Calculated properties

Sr<sub>2</sub>Lu<sub>2</sub>O<sub>5</sub> (P4/mmm) was studied in MACE-MPA-0 (machine-learned potential), where its V/N equals 16.3 Å^3/atom.
Co<sub>3</sub>Cu<sub>5</sub> (P4/mmm) was studied in EAM (force field), where its V/N equals 11.6 Å^3/atom.
Ba<sub>4</sub>Bi<sub>2</sub>S (I4/mmm) was studied in r2SCAN, where its V/N equals 45.0 Å^3/atom.
Ti<sub>4</sub>CoNi<sub>3</sub> (Cm) (50% unlike-species pairs, Cm ordering) was studied in PET-OMat-S (machine-learned potential), where its V/N equals 13.6 Å^3/atom.
Fe<sub>6</sub>InSb (P4/mmm) was studied in r2SCAN, where its V/N equals 14.1 Å^3/atom.
Within SG4, platinum(II,IV) oxide (Pt<sub>3</sub>O<sub>4</sub>) (Pm-3n) (under uniaxial strain of -1% in the [001] direction) is found to have a V/N of 12.3 Å^3/atom.
Cu7Sn (Fm-3m) was studied in SevenNet-0 (machine-learned potential), where its V/N equals 13.2 Å^3/atom.
VWMoMn (P-43m) was studied in PBEsol, where its V/N equals 13.6 Å^3/atom.
YCuSnS3 (P21/m) (+3% biaxial strain in the (001) plane) was studied in r2SCAN, where its V/N equals 22.8 Å^3/atom.
KNaSr<sub>2</sub>Cl<sub>6</sub> (R3) (biaxially strained by -2.4% in the (10-10) plane) was studied in HSE06, where its V/N equals 30.9 Å^3/atom.
Within PBEsol, MgAl<sub>2</sub>Te<sub>4</sub> (Ama2) is found to have a V/N of 31.9 Å^3/atom.
YAu5Al2 (I4/mmm) was studied in PBEsol, where its V/N equals 17.6 Å^3/atom.
V11Ir (Immm) was studied in PBEsol, where its V/N equals 12.9 Å^3/atom.
Within r2SCAN, Ca2CuF8 (C2/m) (+1% biaxial strain in the (010) plane) is found to have a V/N of 13.1 Å^3/atom.
Ti<sub>6</sub>W<sub>5</sub>Al (Immm) (under uniaxial strain of +3% in the [100] direction) was studied in r2SCAN, where its V/N equals 16.2 Å^3/atom.
Within PBEsol, CdZrSi2O7 (C2) is found to have a V/N of 12.3 Å^3/atom.
Within MACE-MPA-0 (machine-learned potential), TaNbS<sub>5</sub> (Immm) is found to have a V/N of 25.2 Å^3/atom.
Within HSE03, MoCo<sub>4</sub>Al<sub>5</sub> (P4/mmm) (biaxially strained by +1.2% in the (001) plane) is found to have a V/N of 12.1 Å^3/atom.
InGaTeS (Pm) (100% unlike-species pairs, Pm ordering) was studied in rev-vdW-DF2, where its V/N equals 28.7 Å^3/atom.
Within PBEsol, La<sub>4</sub>TiPS<sub>2</sub> (P2/m) is found to have a V/N of 26.3 Å^3/atom.
BaYPdNiO5 (P4mm) (at 2.5 GPa) was studied in SOGGA, where its V/N equals 12.3 Å^3/atom.
Within MACE-MPA-0 (machine-learned potential), LiHg<sub>2</sub>GaTe<sub>4</sub> (I-4) is found to have a V/N of 33.8 Å^3/atom.
Within PET-OMat-S (machine-learned potential), WHfSiGe<sub>3</sub> (C2) is found to have a V/N of 16.1 Å^3/atom.
Zr2B3 (Cmcm) (+1% uniaxial strain along [001]) was studied in r2SCAN, where its V/N equals 11.6 Å^3/atom.
La<sub>2</sub>Cu<sub>2</sub>O<sub>5</sub> (Pbam) (biaxially strained by -2.4% in the (001) plane) was studied in MACE-MPA-0 (machine-learned potential), where its V/N equals 12.2 Å^3/atom. Measurements on unstrained La2Cu2O5 (Pbam) find a volume of 12.53 Å³/atom (diffraction).
Within PBEsol, NpNi<sub>2</sub>Si<sub>2</sub> (I4/mmm) is found to have a V/N of 14.3 Å^3/atom.
Within HSE06, disodium cyanamide (Na<sub>2</sub>CN<sub>2</sub>) (C2/m) (biaxially strained by +1% in the (001) plane) is found to have a V/N of 13.3 Å^3/atom.
Within r2SCAN, WHf3S4Se4 (R3m) is found to have a V/N of 23.1 Å^3/atom.
Within HSE06, YFeIn (C2/m) (P = 8 GPa) (remark: doubtful: it relaxed to a cell whose proportions differ from the given one's by over 8%) is found to have a V/N of 20.6 Å^3/atom.
Within MACE-MPA-0 (machine-learned potential), VWHf<sub>2</sub>C<sub>4</sub> (R-3m) is found to have a V/N of 11.0 Å^3/atom.
molybdenum trisulfide (MoS<sub>3</sub>) (P-42<sub>1</sub>m) was studied in WC, where its V/N equals 25.2 Å^3/atom.
Within r²SCAN+D3(BJ), Zr<sub>2</sub>NbSnS<sub>8</sub> (P2/m) is found to have a V/N of 22.0 Å^3/atom.